Simulation summary

- TiMo3Co8 (P-4m2): MACE-MPA-0 (machine-learned potential) (remark: without LO-TO splitting) highest-frequency Γ mode without LO–TO splitting 309 cm⁻¹
- PZT 50/50 (I4mm), -2.4% biaxial strain in the (001) plane, other dimensions held: TASK calculated energy gap 3.10 eV
- B2 CoFe (Pm-3m): PBEsol mean density of states in a window of roughly ±0.2 eV centred on EF 0.726 states/eV per atom, near-EF spin polarization -60.64 %, polycrystalline shear modulus in the Voigt-Reuss-Hill approximation 102.6 GPa, Hill-averaged Young's modulus 266.4 GPa, stiffness matrix element C11 296.6 GPa, stiffness matrix element C12 182.1 GPa
- Zn4CuAs3 (P-6m2): PBE mean density of states in a window of roughly ±0.2 eV centred on EF 0.277 states/eV per atom
- SnGe (Cm): PBE cell volume per atom 24.0 Å3/atom
- Mn3AgF7 (Imma): r²SCAN maximum site-projected spin moment 4.620 μB
- Tl2Ba (P6/mmm): PBE+D3(BJ) (remark: doubtful: it relaxed to a cell whose proportions differ from the given one's by over 8%) cell volume per atom 33.5 Å3/atom
- InS (P63/mmc): PBE+D3(BJ) (remark: without LO-TO splitting) highest-frequency Γ mode without LO–TO splitting 289 cm⁻¹ [experiment: InS (Pnnm): highest zone-centre phonon = 317.6 cm⁻¹ (single crystal, 300 K, Raman scattering)]
- TiMoRu2 (P4/mmm): r²SCAN cell volume per atom 14.6 Å3/atom
- In2Ga2As3Sb (R3m), +0.75% uniaxial strain along [0001]: PBEsol length of lattice vector a 4.219 Å, unit-cell edge length c 42.05 Å, calculated density 5.500 g/cm3, average nearest-neighbor distance 2.550 Å, d_min(As–first shell) 2.470 Å, d_max from As to its first coordination shell 2.624 Å
- AuMn3La2Si4 (P-4m2): LDA (remark: doubtful) net spin moment 0.54 μB per atom
- Ru2NbTi (Fm-3m): LDA (remark: doubtful) mean density of states in a window of roughly ±0.2 eV centred on EF 0.852 states/eV per atom
- W4BSe (I-4m2): PBEsol mean density of states in a window of roughly ±0.2 eV centred on EF 0.803 states/eV per atom
- bcc iron (Im-3m), +1.2% uniaxial strain along [001]: PET-OMat-S (machine-learned potential) cell volume per atom 11.4 Å3/atom [experiment: unstrained Fe (Im-3m): volume = 11.64 Å³/atom (10 K, diffraction)]
- BiScLa2O6 (Fm-3m): r²SCAN (remark: doubtful: the gap is so narrow that the bands may be inverted) me* 1.15 m₀
- Co3Ti3Ge2Si (P-6): MACE-MPA-0 (machine-learned potential) polycrystalline shear modulus in the Voigt-Reuss-Hill approximation 71.92 GPa, Hill-averaged Young's modulus 190.5 GPa, stiffness matrix element C11 252.2 GPa, stiffness matrix element C12 123.6 GPa, stiffness matrix element C13 157.2 GPa, stiffness matrix element C33 249.7 GPa